DFT results

Formula	Symmetry	Case	Method	Result	experiment
Bi5Sb3	R3m	point defect Pb_{Sb}, 1 in 12	r2SCAN meta-GGA	lattice constant a 8.899 Å; lattice constant c 12.32 Å; mean distance from the doped site to its 3 nearest neighbours 3.090 Å; change in volume per atom 0.545 %	-
Ti2NbVO8	P1	point defect Pb_{Ti} (site 2 of 2), 1 in 6	DFT-LDA	lattice constant a 3.761 Å; lattice constant b 6.488 Å; lattice constant c 6.592 Å; mean distance from the doped site to its 6 nearest neighbours 2.404 Å; change in volume per atom 3.828 %	-
TiSi2	C2/c	Ge substituting for Si (12-fold site), 1 in 20	GGA-PBEsol	lattice constant a 3.526 Å; lattice constant b 13.40 Å; lattice constant c 3.568 Å; mean distance from the doped site to its 12 nearest neighbours 2.773 Å; change in volume per atom 0.606 %	-
TiRuO4	I4_1md	-	GGA-PBEsol	lattice constant a 6.546 Å; lattice constant c 5.795 Å; density 5.696 g/cm³; mean distance to the nearest neighbour 1.912 Å; shortest distance between two atoms 1.904 Å	-
Nb4FeSi	P4/mcc	-	GGA-PBE	lattice constant a 6.165 Å; lattice constant c 5.090 Å	-
Al4GaAs5	Cm	-	r2SCAN meta-GGA	lattice constant a 6.944 Å; lattice constant b 4.021 Å; lattice constant c 16.52 Å; density 4.015 g/cm³; mean distance to the nearest neighbour 2.455 Å; mean distance from Al to its 4 nearest neighbours 2.457 Å	-
Ge3Si3N8	C2	Sb substituting for Ge (site 1 of 2), 1 in 6	GGA-PBEsol	lattice constant a 9.426 Å; lattice constant b 6.723 Å; lattice constant c 6.611 Å; mean distance from the doped site to its 4 nearest neighbours 2.087 Å; change in volume per atom 3.592 %	-
MgHfO3	R-3	-	GGA-PBE	lattice constant a 5.334 Å; lattice constant c 14.23 Å; density 7.127 g/cm³; mean distance to the nearest neighbour 2.044 Å; mean distance from Hf to its 6 nearest neighbours 2.104 Å	-
MgHg4S5	Cm	point defect In_{Hg} (site 1 of 4), 1 in 12	GGA-PBE	lattice constant a 7.304 Å; lattice constant b 4.214 Å; lattice constant c 17.33 Å; mean distance from the doped site to its 4 nearest neighbours 2.526 Å; change in volume per atom 0.780 %	-
Hf2SSeTe2	P3m1	-	rev-vdW-DF2	lattice constant a 3.794 Å; lattice constant c 12.83 Å	-
Nb5C2N3	P-6m2	point defect Ti_{Nb} (next to 3 C and 3 N), 5% Ti	GGA-PBEsol	lattice constant a 2.970 Å; lattice constant c 14.21 Å; mean distance from the doped site to its 6 nearest neighbours 2.221 Å; change in volume per atom -0.420 %	-
CrSiTe3	R-3	-	r²SCAN+D3(BJ)	lattice constant a 6.796 Å; lattice constant c 20.77 Å; density 5.552 g/cm³; mean distance to the nearest neighbour 2.520 Å; mean spacing of the layers 6.922 Å	a = 6.76, c = 20.67 Å (rhombohedral layered, hexagonal setting, X-ray diffraction), density = 5.621 g/cm³ (hexagonal, calculated from X-ray cell)